PBEsol gives rhombohedral SiC [R3m] (at a pressure of 3 GPa) a volume per atom of 10.3 Å^3/atom. In experiments on SiC (P3m1) at ambient pressure, the volume is 10.34 Å³/atom (diffraction).
revPBE predicts that tetragonal HfO2 (-3.6% equibiaxial strain in (100)) has a CBM effective mass of 0.79 m_0.
PBE gives trigonal GaVC2 [P3m1] a N(E) within ~0.2 eV of E_F of 0.278 states/eV per atom.
LDA (VWN) predicts that tetragonal MnCoRh6 [P4/mmm] (in the MnCoPt6 lattice) has a N(E) within ~0.2 eV of E_F of 1.673 states/eV per atom, a spin polarization around the Fermi energy of 26.50 % and a highest spin moment of any atom of 3.410 μ_B.